Computed values

BiCu₆Ni₃Sn₂ (P3m1) was studied in DFT (PBEsol), where its atomic volume equals 13.9 Å³/atom. GeO₈Sr₄Ti (Cmmm) was studied in DFT (PBEsol), where its atomic volume equals 13.1 Å³/atom. Within rigid-ion Morse (force field), Ca3SnO5 (I4/mcm) is found to have an atomic volume of 14.0 Å³/atom. Within MACE-MPA-0 (machine-learned potential), β-CuGaO₂ ((010) in-plane biaxial strain of -0.8%) is found to have an atomic volume of 12.3 Å³/atom. In experiments on unstrained CuGaO2 (Pna21), the volume is 11.90 Å³/atom (293 K, diffraction). pyrochlore Lu₂O₇Sn₂ (under 4 GPa pressure) was studied in DFT (PBEsol), where its atomic volume equals 12.2 Å³/atom. Cd₃HgS₅Zn (R3m) was studied in DFT (PBEsol), where its atomic volume equals 23.8 Å³/atom. Within PET-OMat-S (machine-learned potential), IrMoO₅ (Amm2) is found to have an atomic volume of 13.4 Å³/atom. HfInZr₄ (Cmmm) was studied in PET-MAD-S 1.6 (machine-learned potential), where its atomic volume equals 22.6 Å³/atom. C6H6In2F2O4 (P-1) was studied in HSE06+D3, where its atomic volume equals 11.3 Å³/atom. Within PET-MAD-S 1.6+D3(BJ) (machine-learned potential), BiBrPo (P3m1) ([112̄0] axis strained uniaxially by +1%) is found to have an atomic volume of 35.4 Å³/atom. FMg₆NSi₂ (Fm3̄m) ((111) in-plane biaxial strain of -0.8%) was studied in DFT-LDA, where its atomic volume equals 14.8 Å³/atom. Within DFT-LDA, C₅H₅I₃GaN (P2₁/c) is found to have an atomic volume of 16.9 Å³/atom. Within DFT (PBEsol), BeZnHg3Te5 (Pm) (-2% biaxial strain in the (001) plane) is found to have an atomic volume of 29.9 Å³/atom. C₂₈H₁₆N₂ (C2/c) was studied in HSE06+D3(BJ) (remark: doubtful: the cell isn't fully relaxed), where its atomic volume equals 10.1 Å³/atom. As measured, it has a volume of 10.38 Å³/atom (190 K, diffraction). Ge₃IrLa (I4mm) was studied in r2SCAN+rVV10, where its atomic volume equals 19.9 Å³/atom. Within rMS-RPBEl, Al₇Pd₂Y₃ (R3̄m) ([0001] axis strained uniaxially by -1%) is found to have an atomic volume of 19.0 Å³/atom. LiH₃N₃C₃Se₃Cl (R3m) (under 4 GPa pressure) was studied in r2SCAN+D3(BJ), where its atomic volume equals 15.3 Å³/atom. Within HSE06 hybrid DFT, Bi-IV (Cmce) ([001] axis strained uniaxially by +1.5%) is found to have an atomic volume of 31.7 Å³/atom. As measured, unstrained Bi (R-3m) has a volume of 35.38 Å³/atom (diffraction). Within SevenNet-0 (machine-learned potential), O₂Sn (Fd3̄m) is found to have an atomic volume of 15.4 Å³/atom. Experiment gives O2Sn (P42/mnm) a volume of 11.91 Å³/atom (diffraction). Cu₂Pd₃W (P4/mmm) ((001) in-plane biaxial strain of -1%) was studied in DFT (PBEsol), where its atomic volume equals 13.5 Å³/atom. Within GFN1-xTB (tight binding), MgPb₃Se₄ (R3̄m) is found to have an atomic volume of 24.5 Å³/atom. YIr2Ge2 (P4/nmm) was studied in DFT (PBEsol), where its atomic volume equals 17.5 Å³/atom. Within r2SCAN meta-GGA, Cr₃Rh₁₃ (Amm2) (remark: doubtful) is found to have an atomic volume of 13.7 Å³/atom. Ge₆Si₅Zr (C222) was studied in r2SCAN meta-GGA, where its atomic volume equals 22.7 Å³/atom.